Crystal; Space group; Method; Result; lab value
Fe2Al3Ga; C2; DFT-r2SCAN; "density ρ 5.784 g/cm3; mean nearest-neighbour (NN) spacing 2.483 Å; lattice parameter along the a axis 4.584 Å; unit cell dimension b 7.735 Å; lattice parameter c 4.819 Å; cell angle beta (conventional cell) 118.1 deg"; -
hexagonal RbYO₂; #194; DFT-r2SCAN; "density ρ 5.019 g/cm3; mean nearest-neighbour (NN) spacing 2.463 Å; lattice parameter along the a axis 3.481 Å; lattice parameter c 13.01 Å; mean distance d_avg of the 6 nearest atoms from the Rb site 2.913 Å"; -
MgPb2ZnSe4; P-42m; DFT-r2SCAN; "density ρ 5.428 g/cm3; mean nearest-neighbour (NN) spacing 2.620 Å; lattice parameter along the a axis 6.138 Å; lattice parameter c 6.657 Å; mean distance d_avg of the 4 nearest atoms from the Pb site 2.947 Å"; -
rhombohedral SnCd₃SSe₃; #160; DFT-PBEsol; "density ρ 6.681 g/cm3; mean nearest-neighbour (NN) spacing 2.797 Å; lattice parameter along the a axis 3.997 Å; lattice parameter c 39.07 Å; mean distance d_avg of the 6 nearest atoms from the Cd site 2.793 Å"; -
hexagonal ScZrAg₄Ga₂; #187; DFT-r2SCAN; "density ρ 7.825 g/cm3; mean nearest-neighbour (NN) spacing 2.707 Å; lattice parameter along the a axis 4.492 Å; lattice parameter c 8.586 Å; mean distance d_avg of the 11 nearest atoms from the Ag site 2.890 Å"; -
orthorhombic ordered Zr₂As₀.₅P₀.₅; #74; DFT-r2SCAN; "density ρ 6.783 g/cm3; mean nearest-neighbour (NN) spacing 2.755 Å; lattice parameter along the a axis 5.492 Å; unit cell dimension b 5.494 Å; lattice parameter c 15.28 Å; mean As–neighbor distance (9 nearest neighbors) 2.838 Å"; -
trigonal PtAl₅; #164; DFT-r2SCAN; "density ρ 5.815 g/cm3; mean nearest-neighbour (NN) spacing 2.712 Å; lattice parameter along the a axis 2.881 Å; lattice parameter c 13.11 Å; mean distance d_avg of the 12 nearest atoms from the Pt site 2.746 Å"; -
orthorhombic TaTiN₂; #31; DFT-r2SCAN; "density ρ 8.466 g/cm3; mean nearest-neighbour (NN) spacing 1.978 Å; lattice parameter along the a axis 3.155 Å; unit cell dimension b 5.593 Å; lattice parameter c 5.710 Å; mean distance d_avg of the 4 nearest atoms from the Ti site 1.997 Å"; -
rhombohedral ordered Cd₀.₅Mg₀.₅Se₀.₂₅Te₀.₇₅; #160; DFT-r2SCAN; "density ρ 4.673 g/cm3; mean nearest-neighbour (NN) spacing 2.749 Å; lattice parameter along the a axis 4.517 Å; lattice parameter c 44.35 Å; mean distance d_avg of the 4 nearest atoms from the Mg site 2.750 Å"; -
Sc4GeSe2Te; P2/m; DFT-r2SCAN; "density ρ 5.100 g/cm3; mean nearest-neighbour (NN) spacing 2.746 Å; lattice parameter along the a axis 6.820 Å; unit cell dimension b 3.936 Å; lattice parameter c 6.915 Å; cell angle beta (conventional cell) 109.3 deg"; -
tetragonal LaIrP; #109; DFT-r2SCAN; "density ρ 9.707 g/cm3; mean nearest-neighbour (NN) spacing 2.629 Å; lattice parameter along the a axis 4.165 Å; lattice parameter c 14.29 Å; mean distance d_avg of the 3 nearest atoms from the Ir site 2.393 Å"; a = 4.149, c = 14.278 Å (X-ray diffraction)
Lu4Pt4AlGa; C2/m; DFT-r2SCAN; "density ρ 13.29 g/cm3; mean nearest-neighbour (NN) spacing 2.689 Å; lattice parameter along the a axis 7.021 Å; unit cell dimension b 8.277 Å; lattice parameter c 7.023 Å; cell angle beta (conventional cell) 105.1 deg"; -